Calculated properties

compound; symmetry; system; lab value; method; remark; atomic volume [Å^3/atom]
orthorhombic WReCo2P2; Pmn21; -; -; PET-OMat-S (machine-learned potential); -; 12.1
monoclinic In2Ga2SbBi3; Pm; -; -; optB88-vdW; -; 30.3
NaCl-type YS; -; at 1.5 GPa; YS (Fm-3m) at ambient pressure: volume = 20.65 Å³/atom (diffraction); DFT (PBEsol); -; 20.0
trigonal MnCrAsCl; P3m1; at 4 GPa; -; MACE-MPA-0 (machine-learned potential); -; 18.0
BaPbTi2O6; Pmm2; -; -; DFT (PBEsol); -; 12.7
trigonal ordered PtS0.75Se1.25; P3m1; -2.4% biaxial strain in the (0001) plane; -; rev-vdW-DF2; -; 19.9
monoclinic ordered Sn0.375Ge0.625; Pm; at 2 GPa; -; r²SCAN+D3(BJ); -; 26.1
hexagonal ordered Ta0.5Nb0.5Co2; P-6m2; +2.4% biaxial strain in the (0001) plane; -; SevenNet-0 (machine-learned potential); -; 13.0
SnTe2O6; Pa-3; -; -; DFT (PBEsol); -; 17.0
orthorhombic CdMgHg2STe3; Aem2; -; -; DFT (PBE); -; 33.3
monoclinic Na2ZnSnO4; C2/m; -; -; DFT (PBEsol); -; 11.5
tetragonal CaCdO2; P4/mmm; -; -; DFT (PBEsol); -; 13.2
NbMoRuCo; Pmmm; -1.2% biaxial strain in the (001) plane; -; MACE-MPA-0 (machine-learned potential); -; 14.4
Y3GaN4; C2/m; at 6 GPa; -; SevenNet-l3i5 (machine-learned potential); -; 13.2
tetragonal Ca2AlTaO6; I4/m; -1% uniaxial strain along [100]; -; SevenNet-l3i5 (machine-learned potential); -; 11.4
hexagonal TiO2; P6422; -3% biaxial strain in the (0001) plane; unstrained TiO2 (P42/mnm): volume = 10.41 Å³/atom (diffraction); DFT-LDA; -; 18.7
monoclinic HfVO4; P21; -; -; MACE-MPA-0 (machine-learned potential); doubtful; 11.5
rhombohedral MgZrO3; R3c; -; -; DFT (PBE); -; 11.8
cubic YZrPt4; F-43m; at 10 GPa; -; DFT (PBEsol); -; 16.9
InAl3N4; P3m1; -; -; DFT (PBEsol); -; 11.6
rhombohedral Ag3AsO3; R3c; -; -; SevenNet-0 (machine-learned potential); -; 14.5
orthorhombic YGaSb2; C2221; -; -; r2SCAN meta-GGA; -; 25.4
rhombohedral MgZnGe2O6; R3; -; -; SevenNet-l3i5 (machine-learned potential); -; 10.2
InGa3O6; R3; +1.2% uniaxial strain along [0001]; -; DFT (PBE); -; 10.9